[MACE-MPA-0 (machine-learned potential)] cubic VHg [Pm-3m] (remark: not the ground state): compression modulus = 86 GPa
[r²SCAN] rock salt InAs, under 1 GPa: elastic stiffness constant C44 = 22.61 GPa, Voigt-Reuss-Hill Poisson ratio ν_VRH = 0.307, longitudinal wave speed c_L in a polycrystal = 4.199 km s⁻¹, shear sound speed (polycrystalline) = 2.216 km s⁻¹, Debye temperature from elastic wave velocities = 260.6 K [experiment: InAs (F-43m) at ambient pressure: Poisson's ratio 0.3, longitudinal speed of sound 4.28 km/s, transverse speed of sound 2.35 km/s; InAs (zinc blende, F-43m) at ambient pressure: Debye temperature 247 K]
[GGA-PBEsol] monoclinic Hf₂TiWC₄ [C2/m]: electronic density of states near the Fermi level (within about 0.2 eV) = 0.302 states/eV per atom
[HSE] AgAlSeSO8 [C2/m], C2/m order with 100% unlike pairs: volumetric mass density = 3.896 g/cc, mean NN distance = 1.635 angstrom, lattice constant a = 17.44 angstrom, unit cell dimension b = 5.169 angstrom, cell length c = 8.139 angstrom, β (conventional cell) = 119.7 deg
[optPBE-vdW] trüstedtite (Ni₃Se₄): formation enthalpy = -0.3 eV per atom
[DFT-LDA] cubic VCrMnGe [F-43m], [110] axis strained uniaxially by -3.6%: electronic density of states near the Fermi level (within about 0.2 eV) = 1.097 states/eV per atom, average Fermi velocity = 2.251 10⁵ m/s, maximum site-projected spin moment = 0.000 μ_B, near-E_F spin polarization = -39.53 %
[r²SCAN] AlCo2Cu5 [C2/m]: electronic density of states near the Fermi level (within about 0.2 eV) = 0.389 states/eV per atom, near-E_F spin polarization = -23.44 %, maximum site-projected spin moment = 1.690 μ_B
[GGA-PBEsol] tetragonal Ca₃HfMoO₇ [I4mm]: V/N = 13 Å3/atom
[GGA-PBEsol] orthorhombic MnPd₃Ni₄ [Immm], keeping the MnPd₃Cu₄ lattice: net spin moment = 0.9 Bohr magnetons per atom
[MACE-MPA-0 (machine-learned potential)] FePdNi2N [P4/mmm]: elastic stiffness constant C44 = 82.33 GPa, Voigt-Reuss-Hill Poisson ratio ν_VRH = 0.314, longitudinal wave speed c_L in a polycrystal = 5.606 km s⁻¹, shear sound speed (polycrystalline) = 2.918 km s⁻¹, Debye temperature from elastic wave velocities = 436.9 K
[r²SCAN] Sc2Pt6B [Fm-3m], on the lattice of Sc2Ni6B: calculated VBM–CBM gap = 0.0 eV
[GGA-PBEsol] hexagonal SnNi₅ [P-62m]: V/N = 12 Å3/atom
[HSEsol] monoclinic Ga₅InN₆ [P2/m]: calculated VBM–CBM gap = 1.1 eV
[r²SCAN] cubic Ta₃Ru [Pm-3n]: lattice constant a = 5.140 angstrom, volumetric mass density = 15.74 g/cc, mean NN distance = 2.646 angstrom
[rev-vdW-DF2] hexagonal Pd₂Al₃ [P6₃/mmc]: V/N = 17 Å3/atom
[rVV10] In2Te2ClBr [Cm]: V/N = 35 Å3/atom
[HISS] SrF2 [P4/nmm]: calculated direct gap E_g,dir = 9.929 eV
[GGA-PBEsol] tetragonal YFeCd₅ [P4/mmm], (110)-plane biaxial strain: +0.8% (remark: not the ground state): electronic density of states near the Fermi level (within about 0.4 eV) = 0.853 states/eV per atom, maximum site-projected spin moment = 2.565 μ_B, E_strain = 0.969 meV/atom, half-trace of the in-plane stress tensor (compression negative) = 0.792 GPa
[HSE] Fr2TiH6 [P-3m1], on the lattice of Fr2HfH6: calculated VBM–CBM gap = 3.0 eV
[rev-vdW-DF2] monoclinic ordered CuVSe₁.₅S₁.₅ [Pm]: calculated VBM–CBM gap = 0.0 eV
[DD-r2SCANH] monoclinic C₃H₆O [P2₁/c]: calculated direct gap E_g,dir = 8.086 eV
[HSE] hexagonal ZnTe [P6₄22], under 8 GPa: V/N = 23 Å3/atom [experiment: ZnTe (F-43m) at ambient pressure: volume 28.08 Å³/atom (diffraction)]
[SCAN+rVV10] orthorhombic Sc₂S₂Se [Immm]: formation enthalpy = -2.1 eV per atom
[r²SCAN] rhombohedral Ti₂Ag₅ [R-3m]: calculated VBM–CBM gap = 0.0 eV
[DFT-LDA] monoclinic Cu₂CdSnSeTe₃ [Cm] (remark: doubtful: it includes the strain energy of another functional's geometry): formation enthalpy = -0.1 eV per atom
[r²SCAN] Ag4Cd2SnGeS8 [Pm], at 3 GPa: lattice constant a = 6.639 angstrom, unit cell dimension b = 7.755 angstrom, cell length c = 7.040 angstrom, volumetric mass density = 5.058 g/cc, mean NN distance = 2.369 angstrom, shortest Ag–X distance (X in the first shell) = 2.458 angstrom
[r²SCAN] tetragonal SbSO [I4/mmm], under 4 GPa: calculated VBM–CBM gap = 0.0 eV
[HSE] tetragonal ordered W₀.₇₅Mo₀.₂₅O₃ [I4mm], under 12 GPa: relative volume variation = -6.239 %
[r²SCAN] AgIn3As2Te2 [P-4m2], +0.75% shear strain between [001] and [100]: E_strain = 0.112 meV/atom, σ_shear = 0.163 GPa
[GGA-PBEsol] hcp Ni [P6₃/mmc], under +2.25% shear between [0001] and [1-100]: net spin moment = 0.7 Bohr magnetons per atom [experiment: unstrained Ni (Fm-3m): saturation moment per atom 0.605 μB]
[GGA-PBEsol] Cs3K2AgSb2 [R-3m]: electron effective mass = 0.18 m_e
[B3LYP] zinc blende Si₀.₅Sn₀.₅ (remark: doubtful: the result may have an error that comes from the set-up or the analysis): median optical excitation energy = 4.008 eV